First-principles data

DD-PBE0 run on germanium disulphide (P3₁21, no. 152) finished: calculated bandgap energy = 2.9 eV; vs measured: GeS2 (phase not stated): band gap 3.4 eV
HISS+SOC run on barium iridium oxide Ba₂IrO₄ (I4/mmm, no. 139) finished: calculated bandgap energy = 0.0 eV; vs measured: Ba2IrO4 (I4/mmm): band gap 0.11 eV (film, 295 K, optical absorption edge)
SCAN run on ordered Hg₀.₂Mg₀.₈S₀.₆Se₀.₄ (Imm2, no. 44) finished: calculated bandgap energy = 2.2 eV
r2SCAN run on Mn2FeAl3 (P4/mmm), +1% biaxial strain in the (001) plane finished: calculated bandgap energy = 0.0 eV
r2SCAN+rVV10 run on TaRuFeIn (F-43m) (remark: doubtful: the gap is so narrow that the bands may be crossed or inverted) finished: calculated bandgap energy = 0.1 eV
r2SCAN run on dysprosium iron boride DyFe₃B₂ (P6/mmm, no. 191), under +2.25% shear between [112̄0] and [0001] finished: calculated bandgap energy = 0.0 eV
HSE06 run on WNi3 (Pmmn) finished: calculated bandgap energy = 0.0 eV
LDA+U run on calcium titanium lead oxide CaTiPb₂O₆ (P4mm, no. 99) finished: calculated bandgap energy = 0.9 eV
CAM-B3LYP run on lithium silver bismuth chloride LiAg₂BiCl₆ (R3, no. 146) finished: calculated bandgap energy = 7.2 eV
r2SCAN+D3(BJ) run on C7H7ClO4 (P-1), +4.5% biaxial strain in the (010) plane, other dimensions held finished: calculated bandgap energy = 3.1 eV
GW (G₀W₀@r2SCAN) run on epsilon-bismuth sesquioxide, +1% [100] uniaxial strain finished: calculated bandgap energy = 3.3 eV; vs measured: unstrained Bi2O3 (α, monoclinic, P21/c): band gap 2.8 eV
PBEsol+D3(BJ) run on Ba3GeO (Pnma), +3.6% shear strain between [001] and [100] finished: calculated bandgap energy = 0.2 eV; vs measured: unstrained Ba3GeO (orthorhombic inverse perovskite, Pnma): band gap 0.58 eV (ceramic, 300 K, diffuse reflectance)
TASK run on ordered Sn₀.₂Si₀.₈ (I4₁/amd, no. 141), lattice parameters set to GeSi₄ values finished: calculated bandgap energy = 0.3 eV
HSEsol run on cadmium mercury zinc sulfide Cd₃Hg₂ZnS₆ (P3m1, no. 156) finished: calculated bandgap energy = 1.2 eV
WC run on calcium iridium oxide Ca₂IrO₄ (I4/mmm, no. 139) finished: calculated bandgap energy = 0.0 eV
SCAN+rVV10 run on AlMo (R-3m) finished: calculated bandgap energy = 0.0 eV